First-principles data

r2SCAN meta-GGA gives Zn2Si2P3Sb (space group C2) (remark: doubtful) a relative permittivity εr (electronic contribution, averaged over directions) of 10.86 and a n∞ (orientational average) of 3.296. GGA-PBEsol predicts that L12 Fe3Ge (remark: without LO-TO splitting) has a top zone-centre optical mode of 287 cm^-1. evGW@r2SCAN predicts that CaInICl2 (space group Cmc21) has a calculated band-gap energy of 5.19 eV. BLYP gives Co4Ni2Al3In3 (space group I4/mmm) (remark: doubtful: it includes the strain energy of another functional's geometry) a ΔEf of -0.03 eV/atom. GLLB-SC gives Ti3HfSi2C6 (space group P3m1) (+1.5% biaxial strain in (0001), no Poisson relaxation) a calculated band-gap energy of 1.84 eV. GFN1-xTB (tight binding) predicts that Ge (space group P43212) has a calculated lowest direct band-gap energy E_dir of 0.532 eV. r2SCAN meta-GGA predicts that NbAgO3 (space group P4mm) has an average volume per atom of 12.5 Å³ per atom. Experiment gives NbAgO3 (Pbcm) a volume of 12.15 Å³/atom (292 K, diffraction). PET-MAD-S 1.6 (machine-learned potential) predicts that ZnCaOS (space group P63mc) has a directionally averaged lattice thermal conductivity κL at 300 K of 5.890 W/(m K), a lattice thermal conductivity perpendicular to the c axis at 300 K of 6.488 W/(m K), a κL along the c axis at 300 K of 4.694 W/(m K) and an average κL at 300 K (isotopically pure) of 6.008 W/(m K). PET-OMat-S (machine-learned potential) gives Ti3Ag (space group Pm-3n) (-3% biaxial strain in the (001) plane, other dimensions held) an energy difference ΔE with respect to the unstrained lattice of 28.64 meV/atom and a mean biaxial stress (tension positive) of -9.709 GPa. r2SCAN meta-GGA gives Na2ZrBr6 (space group Fm-3m) a density of 3.517 g/cm³, a nearest-neighbor distance averaged over all atoms of 2.866 Å, an a of 10.52 Å and an avg. NN distance at the Na site (12 neighbors) of 3.720 Å. vdW-DF-cx gives MnFeSe2 (space group P-4m2) (on the lattice of MnFeS2) (remark: doubtful) a magnetic moment of 0.37 μB/atom. PET-MAD-S 1.6 (machine-learned potential) gives Sn7Ge3PbSi (space group P3m1) an arithmetic mean of the Voigt and Reuss shear moduli of 22.41 GPa, a VRH Young's modulus of 57.91 GPa, an elastic modulus C11 of 80.29 GPa, an elastic modulus C12 of 32.03 GPa, an elastic modulus C13 of 27.04 GPa and an elastic modulus C33 of 84.95 GPa.